Computed values

PBEsol run on IrPtNi2Si4 (Pm), +2.4% biaxial strain in the (100) plane finished: lattice constant a = 5.140 Å, lattice constant b = 3.531 Å, lattice constant c = 6.022 Å, density = 9.372 g/cm³, mean distance to the nearest neighbour = 2.355 Å, shortest distance from Ni to its first shell of neighbours = 2.299 Å
PBEsol run on Mn3AgN (P-4m2), -1% biaxial strain in the (001) plane finished: lattice constant a = 3.870 Å, lattice constant c = 3.812 Å, density = 8.337 g/cm³, mean distance to the nearest neighbour = 2.070 Å, shortest distance from Ag to its first shell of neighbours = 2.666 Å, longest distance from Ag to its first shell of neighbours = 2.768 Å
PBEsol run on tetragonal PbSn4S5 (lead tin sulfide) (I4/mmm, No. 139), -2% uniaxial strain along [110] finished: lattice constant a = 4.044 Å, lattice constant c = 28.93 Å, density = 5.915 g/cm³, mean distance to the nearest neighbour = 2.827 Å, shortest distance from S to its first shell of neighbours = 2.825 Å, longest distance from S to its first shell of neighbours = 2.967 Å; vs experiment: unstrained PbSn4S5 (montesite): density = 5.66 g/cm³ (natural, massive; species status uncertain)
PBE run on monoclinic BST50 (BaSrTi2O6) (Cm, No. 8), -3% biaxial strain in the (001) plane finished: lattice constant a = 5.510 Å, lattice constant b = 5.489 Å, lattice constant c = 8.564 Å, density = 5.343 g/cm³, mean distance to the nearest neighbour = 2.050 Å, shortest distance from Sr to its first shell of neighbours = 2.644 Å
PBE run on orthorhombic Cu-V-Sn compound Cu4V3Sn4 (Immm, No. 71) finished: lattice constant a = 4.142 Å, lattice constant b = 7.060 Å, lattice constant c = 13.40 Å
PBEsol run on Fe3O4 (Fd-3m), at 8 GPa finished: lattice constant a = 8.157 Å, density = 5.667 g/cm³, mean distance to the nearest neighbour = 1.879 Å; vs experiment: Fe3O4 (inverse spinel, Fd-3m) at ambient pressure: density = 5.2 g/cm³; Fe3O4 (spinel, Fd-3m) at ambient pressure: a = 8.396 Å (powder, crystallite size 95 nm, X-ray diffraction)
rev-vdW-DF2 run on orthorhombic WMo3Se8 (tungsten molybdenum selenide) (Pmm2, No. 25) finished: lattice constant a = 3.303 Å, lattice constant b = 13.04 Å, lattice constant c = 5.721 Å, density = 7.439 g/cm³, mean distance to the nearest neighbour = 2.540 Å
PBE run on tetragonal silver indium molybdate (AgInMo2O8) (I-4, No. 82) finished: lattice constant a = 5.165 Å, lattice constant c = 11.46 Å, density = 5.893 g/cm³, mean distance to the nearest neighbour = 1.897 Å, shortest distance from O to its first shell of neighbours = 1.797 Å, longest distance from O to its first shell of neighbours = 1.798 Å
PBEsol run on trigonal RuCoNiSi6 (ruthenium cobalt nickel silicide) (P3m1, No. 156) finished: lattice constant a = 3.818 Å, lattice constant c = 9.588 Å, density = 5.311 g/cm³, mean distance to the nearest neighbour = 2.318 Å
PBEsol run on Ag6ZnSn (Pmm2), -2.4% biaxial strain in the (100) plane finished: lattice constant a = 4.773 Å, lattice constant b = 5.688 Å, lattice constant c = 4.891 Å, density = 10.39 g/cm³, mean distance to the nearest neighbour = 2.787 Å, shortest distance from Ag to its first shell of neighbours = 2.762 Å
PBEsol run on Cu2MnGaTe4 (I-4) finished: lattice constant a = 5.939 Å, lattice constant c = 11.99 Å, density = 5.987 g/cm³, mean distance to the nearest neighbour = 2.557 Å, shortest distance from Ga to its first shell of neighbours = 2.638 Å, longest distance from Ga to its first shell of neighbours = 2.638 Å
PBE run on rhombohedral KPd2O3 (potassium palladium oxide) (R-3m, No. 166) finished: lattice constant a = 6.229 Å, lattice constant c = 18.56 Å, density = 4.793 g/cm³, mean distance to the nearest neighbour = 2.163 Å, shortest distance from K to its first shell of neighbours = 2.695 Å, longest distance from K to its first shell of neighbours = 2.818 Å; vs experiment: a = 6.073, c = 18.777 Å (293 K, diffraction)
PBEsol run on orthorhombic PtNiSi2 (platinum nickel silicide) (Pmn2_1, No. 31), at 12 GPa finished: lattice constant a = 3.438 Å, lattice constant b = 5.243 Å, lattice constant c = 5.631 Å, density = 10.14 g/cm³, mean distance to the nearest neighbour = 2.306 Å, shortest distance from Si to its first shell of neighbours = 2.301 Å
PBEsol run on cubic Co-Al compound CoAl3 (Pm-3m, No. 221), +1.5% uniaxial strain along [111] finished: lattice constant a = 3.768 Å, density = 4.341 g/cm³, mean distance to the nearest neighbour = 2.647 Å, shortest distance from Co to its first shell of neighbours = 2.647 Å, longest distance from Co to its first shell of neighbours = 2.682 Å
PBE run on monoclinic GaAl3N4 (gallium aluminum nitride) (Pm, No. 6), -3% uniaxial strain along [100] finished: lattice constant a = 4.930 Å, lattice constant b = 3.170 Å, lattice constant c = 5.488 Å, density = 4.002 g/cm³, mean distance to the nearest neighbour = 1.898 Å, shortest distance from Al to its first shell of neighbours = 1.883 Å
PBE run on trigonal diniobium carbide (Nb2C) (P-3m1, No. 164), +1.5% uniaxial strain along [11-20] finished: lattice constant a = 3.122 Å, lattice constant c = 4.968 Å, density = 7.744 g/cm³, mean distance to the nearest neighbour = 2.177 Å, shortest distance from C to its first shell of neighbours = 2.177 Å, longest distance from C to its first shell of neighbours = 2.206 Å; vs experiment: unstrained Nb2C (Mo2C type, P-3m1): a = 3.122, c = 4.964 Å, density = 7.85 g/cm³ (x-ray)
PBEsol run on orthorhombic WNbO4 (tungsten niobium oxide) (Cmmm, No. 65), +3% biaxial strain in the (001) plane finished: lattice constant a = 7.187 Å, lattice constant b = 7.249 Å, lattice constant c = 2.710 Å, density = 8.017 g/cm³, mean distance to the nearest neighbour = 2.027 Å, shortest distance from O to its first shell of neighbours = 1.993 Å
r2SCAN+D3(BJ) run on triclinic BiSbSeTe2 (P1, No. 1) finished: lattice constant a = 4.258 Å, lattice constant b = 7.364 Å, lattice constant c = 10.49 Å, density = 6.881 g/cm³, mean distance to the nearest neighbour = 2.921 Å, shortest distance from Te to its first shell of neighbours = 2.918 Å
r²SCAN run on orthorhombic Pb4SSeTe2 (Pmm2, No. 25), -1.6% biaxial strain in the (010) plane finished: lattice constant a = 4.368 Å, lattice constant b = 6.377 Å, lattice constant c = 8.773 Å, density = 8.120 g/cm³, mean distance to the nearest neighbour = 3.038 Å, shortest distance from Se to its first shell of neighbours = 3.008 Å
PBE run on In3PAsSb (Imm2), +1.5% biaxial strain in the (100) plane finished: lattice constant a = 4.389 Å, lattice constant b = 4.498 Å, lattice constant c = 19.03 Å, density = 5.056 g/cm³, mean distance to the nearest neighbour = 2.695 Å, shortest distance from Sb to its first shell of neighbours = 2.833 Å
rev-vdW-DF2 run on monoclinic Ge8SSe7 (Cm, No. 8) finished: lattice constant a = 8.788 Å, lattice constant b = 7.720 Å, lattice constant c = 10.92 Å, density = 5.227 g/cm³, mean distance to the nearest neighbour = 2.556 Å, β of the conventional cell = 90.16 °
r²SCAN run on CsCl-type cesium auride, at 8 GPa finished: lattice constant a = 3.902 Å, density = 9.223 g/cm³, mean distance to the nearest neighbour = 3.379 Å, shortest distance from Cs to its first shell of neighbours = 3.379 Å, longest distance from Cs to its first shell of neighbours = 3.379 Å, change in volume = -24.30 %; vs experiment: CsAu (CsCl type, Pm-3m) at ambient pressure: density = 7.065 g/cm³; CsAu (Pm-3m) at ambient pressure: a = 4.262 Å (diffraction)
PBEsol run on monoclinic GeHfO4 (P2_1/m, No. 11), +1.5% uniaxial strain along [100] finished: lattice constant a = 6.134 Å
PBE run on HfZr2N3 (P21/m) finished: lattice constant a = 5.612 Å, lattice constant b = 3.232 Å, lattice constant c = 7.927 Å, density = 9.307 g/cm³, mean distance to the nearest neighbour = 2.262 Å, β of the conventional cell = 90.05 °
PBEsol run on monoclinic Cd2SSe (Pm, No. 6), -1.5% uniaxial strain along [100] finished: lattice constant a = 7.196 Å, lattice constant b = 4.248 Å, lattice constant c = 13.80 Å, density = 5.288 g/cm³, mean distance to the nearest neighbour = 2.550 Å, shortest distance from Cd to its first shell of neighbours = 2.518 Å
PBE+U run on hexagonal K6FeO4 (potassium iron oxide) (P6_3mc, No. 186) finished: lattice constant a = 9.131 Å, lattice constant c = 6.546 Å
PBE run on rhombohedral Co3NiSi4 (cobalt nickel silicide) (R3, No. 146) finished: lattice constant a = 6.277 Å, lattice constant c = 7.727 Å, density = 6.572 g/cm³, mean distance to the nearest neighbour = 2.325 Å
PBEsol run on monoclinic C2Si3 (Cm, No. 8), -1.2% uniaxial strain along [100] finished: lattice constant a = 16.89 Å, lattice constant b = 3.145 Å, lattice constant c = 4.625 Å, density = 3.033 g/cm³, mean distance to the nearest neighbour = 1.830 Å, shortest distance from C to its first shell of neighbours = 1.567 Å
PBEsol run on tetragonal Bi2FeAlO6 (bismuth iron aluminum oxide) (P4/mmm, No. 123), at 6 GPa finished: lattice constant a = 3.725 Å, lattice constant c = 7.510 Å, density = 9.510 g/cm³, mean distance to the nearest neighbour = 2.018 Å, shortest distance from O to its first shell of neighbours = 1.862 Å, longest distance from O to its first shell of neighbours = 1.889 Å
PBE+U run on monoclinic La2NiVO6 (lanthanum nickel vanadium oxide) (P2_1/c, No. 14) finished: lattice constant a = 5.585 Å, lattice constant b = 5.687 Å, lattice constant c = 9.544 Å, β of the conventional cell = 125.6 °
PBE+D3(BJ) run on orthorhombic W2S3Te (Pmc2_1, No. 26), -1.2% uniaxial strain along [100] finished: lattice constant a = 3.200 Å, lattice constant b = 5.580 Å, lattice constant c = 12.83 Å, density = 8.576 g/cm³, mean distance to the nearest neighbour = 2.457 Å, shortest distance from S to its first shell of neighbours = 2.404 Å
PBEsol run on BaPbHf2O6 (P4/mmm), -1.6% biaxial strain in the (001) plane finished: lattice constant a = 4.066 Å, lattice constant c = 8.330 Å, density = 9.617 g/cm³, mean distance to the nearest neighbour = 2.211 Å, shortest distance from O to its first shell of neighbours = 2.033 Å, longest distance from O to its first shell of neighbours = 2.105 Å